Simulation summary

YBi2HO4 (P4/mmm) was studied in r²SCAN, where its formation energy from the elements equals -1.8 eV atom⁻¹.
Within r²SCAN, tetragonal Th₂Ge (I4/mcm) is found to have a formation energy from the elements of -0.6 eV atom⁻¹.
CrB-type ThCo was studied in r2SCAN+rVV10, where its formation energy from the elements equals -0.2 eV atom⁻¹.
Within GGA-PBE, tetragonal Ti₂Os (I4/mmm) is found to have a formation energy from the elements of -0.5 eV atom⁻¹.
hexagonal Y₅Si₃H (P6₃/mcm) (without spin polarization) was studied in GGA-PBE, where its formation energy from the elements equals -0.7 eV atom⁻¹.
SrRu2C2 (Fddd) was studied in r²SCAN, where its formation energy from the elements equals -0.1 eV atom⁻¹.
Within r²SCAN, BaAgAs (P4/nmm) is found to have a formation energy from the elements of -0.8 eV atom⁻¹.
Within r2SCAN+rVV10, tetragonal ThZnPN (P4/nmm) is found to have a formation energy from the elements of -1.3 eV atom⁻¹.
As measured, TiCu (P4/nmm) has a formation enthalpy of -22.25 kJ/mol, or -0.1153 eV/atom (calorimetry). Within GGA-PBE, γ-TiCu (P4/nmm) is found to have a formation energy from the elements of -0.1 eV atom⁻¹.
In the lab, CsN3 (I4/mcm) shows a formation enthalpy of -19.66 kJ/mol (298.15 K, National Bureau of Standards evaluation of thermochemical measurements). orthorhombic cesium azide (Pnma) was studied in r2SCAN+rVV10, where its formation energy from the elements equals -0.2 eV atom⁻¹.
Within r²SCAN, Ca2ScHfSb2 (P-4m2) is found to have a formation energy from the elements of -0.9 eV atom⁻¹.
monoclinic thorium tritelluride (P2₁/m) was studied in rev-vdW-DF2, where its formation energy from the elements equals -1.0 eV atom⁻¹.
Within r2SCAN+rVV10, K2Ag2Ca3Br10 (C2/m) is found to have a formation energy from the elements of -1.8 eV atom⁻¹.
Within r²SCAN, orthorhombic ScPdAl₂ (Cmcm) is found to have a formation energy from the elements of -0.8 eV atom⁻¹.
Within r²SCAN, tetragonal BaAc₂MgO₅ (I4/mcm) is found to have a formation energy from the elements of -3.2 eV atom⁻¹.
Within r2SCAN+rVV10, CaMg2Cl6 (R-3) is found to have a formation energy from the elements of -2.4 eV atom⁻¹.
tetragonal ThScGe (I4/mmm) was studied in r²SCAN, where its formation energy from the elements equals -0.7 eV atom⁻¹.
Within r²SCAN, hexagonal BaHfSi₃O₉ (P6̄c2) is found to have a formation energy from the elements of -3.3 eV atom⁻¹.
trigonal LiBiCr₂O₈ (P3) (without spin polarization) was studied in r2SCAN+rVV10, where its formation energy from the elements equals -1.7 eV atom⁻¹.
Within r2SCAN+rVV10, TlCuRh2Se4 (R3m) is found to have a formation energy from the elements of -0.4 eV atom⁻¹.
CrVO4-type thallium(III) phosphate was studied in r2SCAN+rVV10, where its formation energy from the elements equals -1.8 eV atom⁻¹.
Within r2SCAN+rVV10, monoclinic BaSeS (Cc) is found to have a formation energy from the elements of -1.6 eV atom⁻¹.
tetragonal Hf₂CuCd (P4/nmm) was studied in r²SCAN, where its formation energy from the elements equals -0.1 eV atom⁻¹.
monoclinic SrCeCu₂O₄ (C2/c) was studied in r²SCAN, where its formation energy from the elements equals -2.3 eV atom⁻¹.